DFT results

| crystal | symmetry | functional | remark | energy of formation [eV per atom] | measured |
|---|---|---|---|---|---|
| MnCoGa2 | P4/mmm | PBEsol | - | -0.24 | - |
| TiRu3O8 | P2/m | vdW-DF2 | doubtful: it includes the strain energy of another functional's geometry | -1.86 | - |
| ordered In0.5Ga0.5Te | R3m | PET-OMAD-S+D3(BJ) (machine-learned potential) | - | -0.21 | - |
| TbCo2Si | Pnma | PBE | - | -0.50 | - |
| TiWCo4 | R-3m | PBEsol | - | -0.18 | - |
| ordered ZnS0.25Se0.75 | Pmm2 | rev-vdW-DF2 | - | -0.40 | - |
| TiTaNb2N4 | P3m1 | r2SCAN+D3(BJ) | - | -1.51 | - |
| orthorhombic ZnGeN2 | Pna21 | PET-OMat-S+D3(BJ) (machine-learned potential) | - | -0.34 | - |
| TiSiC2 | P3m1 | PET-OMat-S (machine-learned potential) | - | -0.14 | - |
| NbWMo2Se8 | Imm2 | optB88-vdW | - | -0.68 | - |
| ScBiO2Te | I4mm | PBEsol | - | -1.88 | - |
| Ti2TaNbCo8 | R3m | PBE | doubtful: it includes the strain energy of another functional's geometry | -0.20 | - |
| HgFe2O4 | I41/amd | PBE+U | - | -1.37 | - |
| Sr2Ca2As2O | Imm2 | r2SCAN | - | -1.88 | - |
| Hf2Si2PCl | P4mm | revPBE | - | -0.74 | - |
| La4AgFeO8 | Cmmm | PBE+U | - | -2.87 | - |
| Al2O3 | R3m | PBE | - | -2.90 | Al2O3 (phase not stated): formation enthalpy = -1676 kJ/mol (298.15 K) |
| NiAgIn | P3m1 | SevenNet-0 (machine-learned potential) | - | 0.01 | - |
| Li2AgVO3 | P42/mnm | PBE+U | - | -1.71 | - |
| Nb6WC2O5 | P3m1 | PBE | doubtful: it includes the strain energy of another functional's geometry | -1.16 | - |
| cubic K2SnBr6 | Fm-3m | PBEsol | - | -1.32 | K2SnBr6 (P21/c): formation enthalpy = -1214 kJ/mol (at 298 K, by solution calorimetry) |
| Ge2Ga2Se5 | P-3m1 | MS2 | doubtful: it includes the strain energy of another functional's geometry | -0.33 | - |
| In2TiMoO6 | P4/mmm | PBE | - | -1.78 | - |
| LiLaP2O7 | I-4m2 | LDA | - | -2.57 | - |
| Mo2Al | I4/mmm | PBEsol | - | -0.15 | - |
| AuAgI2 | R3m | PBEsol | - | -0.19 | - |
| PbSi3Ge4 | Cm | PBE+rVV10L | doubtful: it includes the strain energy of another functional's geometry | 0.18 | - |
| Cs2Cu3ZrF12 | R-3m | PBE | - | -2.46 | - |
| InGa2Al3N6 | Cm | PBE | - | -0.77 | - |
| AgY2Ge2 | P4/mbm | rSCAN | doubtful: it includes the strain energy of another functional's geometry | -0.80 | - |
| TiPdZn2 | Fm-3m | MACE-MPA-0 (machine-learned potential) | - | -0.38 | - |
| LiTlTaP3 | Ama2 | PET-MAD-S 1.6 (machine-learned potential) | - | -0.19 | - |